First-principles data

## SnCs<sub>2</sub>P<sub>2</sub>Se<sub>6</sub> (#14)
HSE06, corrected for spin-orbit coupling results
ΔE<sub>f</sub>: -0.69 eV atom⁻¹

## Be<sub>4</sub>Si<sub>2</sub>O<sub>9</sub>H<sub>2</sub> (#36)
PBE0 results
length of lattice vector a: 8.720 Å
unit cell dimension b: 15.308 Å
c: 4.572 Å
measured: a = 8.713, b = 15.268, c = 4.568 Å (diffraction, on the paper's own axes)

## hexagonal MnLuO<sub>3</sub> (#185)
vdW-DF-cx results
ΔE<sub>f</sub>: -2.76 eV atom⁻¹

## CuSe3Br (Pmna)
optB88-vdW results
length of lattice vector a: 14.546 Å
unit cell dimension b: 4.591 Å
c: 7.697 Å
measured: a = 14.363, b = 4.488, c = 7.696 Å (diffraction, on the paper's own axes)

## Ti2AlN (P63/mmc)
OFR2 results
isotropic modulus of rigidity: 128 GPa
isotropic Young's modulus: 306 GPa
effective isotropic Poisson ratio: 0.198
elastic stiffness constant C<sub>11</sub>: 336 GPa
elastic stiffness constant C<sub>12</sub>: 74.0 GPa
elastic stiffness constant C<sub>13</sub>: 97.0 GPa
measured: shear modulus = 124 GPa (MAX phase, hexagonal), Young's modulus = 277 GPa (211 MAX phase), Poisson's ratio = 0.18 (MAX phase, hexagonal)

## NbSbO<sub>4</sub> (#33)
PBE+D3 results
static dielectric constant ε<sub>0</sub>: 66.1

## Heusler AlHfPd<sub>2</sub>
optB88-vdW results
volume per atom: 16.5 Å^3/atom

## Sn<sub>3</sub>Ce (#221)
B3LYP results
length of lattice vector a: 4.852 Å
measured: a = 4.71 Å (L1_2)